First-principles data

| Formula | Symmetry | System | Method | Result | experimental value |
|---|---|---|---|---|---|
| RbAgZnS$_{2}$ | No. 15 | with the lattice vectors of RbNaZnS$_{2}$ | rVV10 | computed band gap 0.82 eV | unstrained RbAgZnS2 (alloy, I4/mmm): band gap 2.05 eV (UV-vis diffuse reflectance) |
| Lu2NS | R3m | - | HSE06 hybrid DFT | formation energy -1.88 eV/atom | - |
| Hf$_{3}$PtS$_{3}$Se$_{5}$ | No. 156 | (0001) in-plane biaxial strain of +1% | rVV10 | volume 24.0 Å³/atom | - |
| SnSiGe2 | Pmn21 | - | AM05 | energy of mixing from SnGe and SiGe in the Pmna structure 40.32 meV/atom | - |